First-principles data

tetragonal Co2RuNb [#123] was studied in SevenNet-l3i5 (machine-learned potential), where its bulk modulus B0 equals 214 GPa.
Within PBEsol, BeO [Fm-3m] is found to have an average volume per atom of 6 Å^3/atom. In the lab, BeO (P63mc) shows a volume of 6.90 Å³/atom (diffraction).
Within r2SCAN, trigonal Cu2AgRh [#156] (remark: without LO-TO splitting) is found to have a highest optical phonon frequency at Γ of 246 cm^-1.
α-Zr [P63/mmc] (at 6 GPa) was studied in r2SCAN, where its mean density of states in a window of roughly ±0.2 eV centred on EF equals 0.836 states/eV per atom, its average Fermi velocity equals 3.818 10⁵ m/s, its Drude plasma energy ħω_p averaged over directions equals 4.261 eV, its basal-plane Drude plasma energy ħω_p equals 4.091 eV, its free-carrier plasma energy in the c direction equals 4.582 eV and its direction-averaged ρλ equals 13.70 10⁻¹⁶ Ω m².
A15 SnV3 was studied in revPBE, where its mean density of states in a window of roughly ±0.2 eV centred on EF equals 1.440 states/eV per atom.
Within PBEsol, wurtzite zinc sulphide [#186] is found to have an elastic Debye temperature θD of 352.7 K. When ZnS (β (cubic), F-43m) is measured, the Debye temperature is 340 K (single crystal).
Within PBEsol, trigonal WTiN [#156] is found to have a c13 of 191.7 GPa, a c33 of 467.8 GPa, a c44 of 126.5 GPa, a Drude plasma energy ħω_p averaged over directions of 5.437 eV, a basal-plane Drude plasma energy ħω_p of 5.294 eV and a free-carrier plasma energy in the c direction of 5.711 eV.
HfVMoC2 [R3m] (on the lattice of TiVMoC2) was studied in LDA, where its mean density of states in a window of roughly ±0.2 eV centred on EF equals 0.328 states/eV per atom.
cesium silver indium chloride double perovskite was studied in PET-OMAD-S (machine-learned potential) (remark: without LO-TO splitting), where its highest optical phonon frequency at Γ equals 272 cm^-1. Measurements on it find a highest zone-centre phonon of 298 cm⁻¹ (powder, Raman spectroscopy).
Within PET-OMAD-S (machine-learned potential), WGeC2 [P3m1] is found to have a lowest zone-center optical phonon frequency (negative if imaginary) of 84.13 cm^-1.
Within PBEsol, beta-CuPd (remark: doubtful) is found to have a mean density of states in a window of roughly ±0.2 eV centred on EF of 0.716 states/eV per atom.
CSi3 [P-4m2] was studied in PBE (remark: doubtful), where its mean density of states in a window of roughly ±0.2 eV centred on EF equals 0.118 states/eV per atom.
Within PBEsol, RbBiS2 [R-3m] (remark: doubtful) is found to have a c-axis lattice thermal conductivity at 300 K of 1.491 W/(m·K).
Within LDA, cubic lithium magnesium nitride [#216] is found to have a VRH shear modulus G of 92.76 GPa, an aggregate Young's modulus Y (VRH) of 218.6 GPa, a c11 of 287.8 GPa, a c12 of 25.99 GPa and a c44 of 73.46 GPa.
hexagonal zinc selenide [#194] was studied in PBEsol, where its enthalpy of formation equals -0.4 eV/atom. Experiment gives ZnSe (F-43m) a formation enthalpy of -170 kJ/mol (give or take 0.022, at room temperature, by oxide-melt solution calorimetry).
Within rev-vdW-DF2, cubic boron nitride [#216] is found to have a calculated smallest direct gap of 8.814 eV. In the lab, BN (hexagonal (layered), P63/mmc) shows a smallest direct gap of 6.42 eV (film, 300 K, photocurrent excitation spectroscopy).
hcp cadmium (under biaxial strain of +1.5% in the (10-10) plane) was studied in RPBE+D3, where its calculated E_gap equals 0.0 eV. As measured, unstrained Cd (P63/mmc) has a band gap of 0 eV (a metal, no gap).
CdMgSSe [P3m1] was studied in PET-OMat-S (machine-learned potential), where its average lattice thermal conductivity at 300 K equals 9.635 W/(m·K), its κ_lat ⊥ c at 300 K equals 10.00 W/(m·K), its c-axis lattice thermal conductivity at 300 K equals 8.903 W/(m·K) and its mean κ_lat of the monoisotopic crystal at T = 300 K equals 9.943 W/(m·K).
Within r2SCAN, α-germanium telluride is found to have a unit cell dimension a of 4.187 Å, a cell length c of 11.04 Å, a volumetric mass density of 5.954 g/cm3, a mean nearest-neighbour (NN) spacing of 2.815 Å, a distance from tellurium to the closest atom in its first coordination shell of 2.815 Å and a maximum first-shell Te–neighbour separation r_max of 3.294 Å. Experiment gives it a = 4.156, c = 10.663 Å (rhombohedral, hexagonal axes) and a density of 6.2 g/cm³ (rhombohedral, low-temperature, experimental density).
cubic RuWGe2 [#225] was studied in r2SCAN, where its enthalpy of formation equals 0.3 eV/atom.
tetragonal Al2N [#141] was studied in revPBE, where its calculated E_gap equals 0.0 eV.
Within HSE06@PBE, rhombohedral YLiSe2 [#166] is found to have a calculated E_gap of 2.4 eV.
trigonal BeCdSSe [#156] was studied in PBEsol, where its directional harmonic mean hole mass ⟨1/mh*⟩⁻¹ equals 0.447 m_0, its VRH shear modulus G equals 27.09 GPa, its aggregate Young's modulus Y (VRH) equals 71.44 GPa, its c11 equals 94.02 GPa and its c12 equals 44.19 GPa.
Within GW (G₀W₀@PBE), tetragonal Al2BAs3 [#119] is found to have a calculated smallest direct gap of 1.556 eV.
zinc-blende CdS [F-43m] was studied in WC, where its calculated smallest direct gap equals 1.165 eV. Experimentally, it has a band gap of 2.4 eV (sphalerite).
Within PBEsol, wurtzite boron phosphide [#186] (under uniaxial strain of +3% in the [0001] direction) is found to have an average lateral strain of -0.155 %.
Within LDA, rhombohedral sodium indate [#166] (under uniaxial strain of +1% in the [0001] direction) is found to have an average volume per atom of 12 Å^3/atom.
defect chalcopyrite cadmium gallium selenide was studied in PBEsol, where its electron band mass equals 0.13 m_0. In the lab, it shows an electron mass of 0.14 m_e (single crystal, 13 K, analysis of measured exciton spectra).
body-centered cubic molybdenum (P = 7.5 GPa) was studied in PBEsol, where its c44 equals 115.1 GPa, its νH equals 0.312, its polycrystalline P-wave velocity equals 6.783 km/s, its transverse acoustic velocity vT in polycrystalline form equals 3.548 km/s and its elastic Debye temperature θD equals 480.2 K. In experiments on Mo (Im-3m) at ambient pressure, the C44 is 109.2 GPa (single crystal, 273 K), the Poisson's ratio is 0.3, the longitudinal speed of sound is 6475 m/s, or 6.475 km/s (293 K), the transverse speed of sound is 3.487 km/s (298 K, quasi-isotropic) and the Debye temperature is 375 K (average value).
Within PBEsol, rock-salt rubidium bromide [#225] is found to have a bulk modulus B0 of 14 GPa. Measurements on RbBr (Fm-3m) find a bulk modulus of 13 GPa (polycrystal, 298 K).
Within PET-MAD-S 1.6 (machine-learned potential), AgAuSn [R3m] (remark: without LO-TO splitting) is found to have a highest optical phonon frequency at Γ of 144 cm^-1.
Within PBEsol, tetragonal GaIn2AsSb2 [#119] is found to have a VRH shear modulus G of 25.17 GPa, an aggregate Young's modulus Y (VRH) of 64.52 GPa, a c11 of 86.86 GPa, a c12 of 22.77 GPa, a c13 of 37.88 GPa and a c33 of 73.03 GPa.